Simulation summary

Compound, Space group, System, Theory, Remark, Result, experiment
B2 IrAl, Pm-3m, -, DFT-r2SCAN, doubtful, density of states within about 0.4 eV of the Fermi level 0.281 states/eV per atom, -
Ag₂AuVS₄, I-42m, -, DFT-HSE06, doubtful, theoretical band gap 0.38 eV, -
YPd₂Si, P6₃/mmc, "neutral palladium self-interstitial, 32-atom cell, from the pure elements", r2SCAN+SOC, doubtful: it includes the strain energy of another functional's geometry, defect formation energy -0.24 eV, -
BSe (boron monoselenide), R3m, -, rVV10, -, mean electron mass 0.36 electron masses, -
Sb₄S₃Te₃, P2/m, "ultrathin sheet, 2 layers", vdW-DF-cx, -, ionization potential 5.02 eV, -
Ag₆Cu, R-3m, -, SOGGA, -, density of states within about 0.4 eV of the Fermi level 0.267 states/eV per atom, -
CdO (cadmium oxide), Pm-3n, -, MACE-MPA-0+D3(BJ) (machine-learned potential), -, volume 20.6 Å³ per atom, CdO (Fm-3m): volume 12.95 Å³/atom (diffraction)
V₆AlGe, Pm-3, -, DFT-r2SCAN, -, density of states within about 0.4 eV of the Fermi level 1.195 states/eV per atom; spin polarisation near the Fermi level -16.55 %; largest spin moment on one atom 0.308 μB, -
Ca₂RhAl₃, P6₃/mmc, "neutral aluminum antisite on the rhodium site, 36-atom cell", DFT-HSE06, -, density of states within about 0.4 eV of the Fermi level 0.366 states/eV per atom, -
Pd₆Au₅In, Immm, "(0 0 1) face, 18.7 Å film", r2SCAN+SOC, doubtful: it includes the strain energy of another functional's geometry, surface energy 1.39 J/m², -
In₈PAs₇, Amm2, "gallium replacing indium (site 3 of 5), 1 in 16", r2SCAN+rVV10, -, theoretical widest gap near the Fermi level 0.261 eV; theoretical gap between filled and empty levels 0.261 eV, -
Sc₆SiSe₃S₂, C2/m, "bismuth replacing scandium (site 2 of 2), 1 in 18", vdW-DF2, -, density of states within about 0.4 eV of the Fermi level 0.496 states/eV per atom, -
CuAgCd₄Ga₂Se₈, Pm, -, DFT-PBEsol, -, volume 25.5 Å³ per atom, -
Mo₅Pt₄, I4/mmm, "(1 1 0) face, 5.9 Å film", PET-OMAD-S (machine-learned potential), -, surface energy 2.34 J/m², -
zincblende silicon carbide, -, "tungsten replacing silicon, 1 in 27", DFT-PBEsol, "doubtful: the moment doesn't fit the electron count, so bands are partly filled on this k-mesh", net spin moment of the cell 1.555 μB; largest spin moment on one atom 0.536 μB, -
FePt5Zn4, P4/mmm, "(110) surface, 6.0 Å film", SevenNet-l3i5 (machine-learned potential), -, surface energy 1.52 J/m², -
Co₂Pt₂NiAl, -, "(010)-oriented film, about 7 Å thick (on the ordered crystal's own axes), with Cu for the outermost Al", DFT-r2SCAN, -, density of states within about 0.2 eV of the Fermi level 0.728 states/eV per atom; spin polarisation near the Fermi level -56.78 %; largest spin moment on one atom 2.143 μB, -
Fe₃Al₂Si, P6₃/mmc, -, MACE-MPA-0 (machine-learned potential), -, bulk modulus 170 GPa, -
Fr₂BeSe₂, Ibam, -, DFT-PBEsol, -, theoretical widest gap near the Fermi level 1.959 eV; theoretical gap between filled and empty levels 1.959 eV, -
NaLiTe, P4/nmm, "(1 0 0) face, 9.0 Å film", WC, doubtful: it includes the strain energy of another functional's geometry, surface energy 0.41 J/m², -
M'-type ytterbium tantalate, -, "(0 1 0) face, 5.3 Å film", DFT-r2SCAN, 4f levels left out, electron affinity 2.84 eV, -
Pt₃Au, P4/mmm, "(1 1 0) face, 5.9 Å film", DFT-HSE06, -, work function 5.55 eV, -
GdAg₂, I4/mmm, "(0 0 1) face, 13.9 Å film", DFT-PBEsol, -, surface energy 1.30 J/m², -
PdNi₂Ge₄, R-3m, "copper replacing nickel, 1 in 8", r2SCAN+SOC, -, density of states within about 0.4 eV of the Fermi level 0.337 states/eV per atom, -